Computed values

Crystal  Space group  Theory  Volume [A^3/atom]  measured
orthorhombic HfTa3Ga2  Fmm2, #42  r²SCAN  17.3  -
defect chalcopyrite zinc aluminum selenide  -  r²SCAN+rVV10  23.8  volume 23.58 Å³/atom (diffraction)
tetragonal Zr3Ga2  P4/mbm, #127  r²SCAN  20.0  volume 19.94 Å³/atom (diffraction)
monoclinic Zr8ON2  C2/m, #12  r²SCAN+rVV10  17.4  -